Simulation summary

SCAN gives SnSi$_{5}$ (P3m1, trigonal) (+3% isotropic strain within the (0001) plane) an atomic volume of 23.2 A^3/atom.
DFT-PBEsol predicts that Cu$_{3}$K$_{2}$CsAs$_{2}$ (R$\bar{3}$m, rhombohedral) has an atomic volume of 25.0 A^3/atom.
DFT-PBEsol predicts that CrIr2Zn (Cmmm) has an atomic volume of 13.1 A^3/atom.
DFT (LDA) predicts that ZnPb$_{3}$SSe$_{3}$ (Amm2, orthorhombic) has an atomic volume of 25.7 A^3/atom.
GFN1-xTB (tight binding) gives Al$_{3}$Ga$_{4}$PAs$_{6}$ (R3m, rhombohedral) (uniaxially strained by +3% along [0001]) an atomic volume of 23.2 A^3/atom.
LAK gives Mg2SeTe (R-3m) an atomic volume of 23.9 A^3/atom.
r²SCAN+SOC predicts that PdW$_{4}$Si$_{5}$ (P4/mmm, tetragonal) has an atomic volume of 14.0 A^3/atom.
hybrid DFT (HSE06) gives Zn$_{3}$HgMgS$_{3}$Te$_{2}$ (Cm, monoclinic) an atomic volume of 25.0 A^3/atom.
HISS predicts that strontium peroxide (Immm, orthorhombic) has an atomic volume of 15.0 A^3/atom. Experimentally, SrO2 (I4/mmm) has a volume of 13.76 Å³/atom (diffraction).
DFT-PBEsol gives Mn$_{2}$La$_{2}$O$_{3}$Te$_{2}$ (I4/mmm, tetragonal) (-0.8% isotropic strain within the (100) plane) an atomic volume of 18.8 A^3/atom.
DFT (LDA) predicts that In$_{2}$Ir$_{2}$B (Immm, orthorhombic) has an atomic volume of 15.4 A^3/atom.
hybrid DFT (HSE06) predicts that In$_{2}$Cu (P4/mmm, tetragonal) has an atomic volume of 21.7 A^3/atom.
SevenNet-l3i5 (machine-learned potential) predicts that Cs2AuPbF6 (Fm-3m) has an atomic volume of 21.1 A^3/atom.
mBEEF gives Sn$_{2}$InTe$_{3}$ (P$\bar{3}$m1, trigonal) an atomic volume of 31.0 A^3/atom.
DFT (LDA) predicts that anatase-type zirconia has an atomic volume of 13.9 A^3/atom. As measured, ZrO2 (P21/c) has a volume of 11.88 Å³/atom (diffraction).
MACE-MPA-0 (machine-learned potential) gives Zr$_{4}$Si$_{2}$CN (P$\bar{3}$m1, trigonal) (-2.25% isotropic strain within the (0001) plane) an atomic volume of 15.5 A^3/atom.
DFT (r2SCAN) gives Cu$_{2}$SiO$_{4}$ (I$\bar{4}$2d, tetragonal) (+0.8% isotropic strain within the (001) plane) an atomic volume of 11.2 A^3/atom.
HSEsol predicts that TiV4W (F-43m) has an atomic volume of 13.8 A^3/atom.
r²SCAN0 gives ScBaLiAs$_{2}$ (I$\bar{4}$m2, tetragonal) an atomic volume of 25.2 A^3/atom.
DFT-PBEsol gives Li2TlGaTe4 (I-4) (-1% uniaxial strain along [001]) an atomic volume of 31.3 A^3/atom.
r²SCAN+rVV10 gives TiV2Mn (Immm) an atomic volume of 13.1 A^3/atom.
DFT-PBEsol gives SrFI (P4/nmm) an atomic volume of 26.2 A^3/atom.
PBEsol+D3(BJ) gives In2GaAsSb2 (P3m1) an atomic volume of 29.3 A^3/atom.
DFT-PBEsol predicts that In2TeSe (Ima2) has an atomic volume of 28.6 A^3/atom.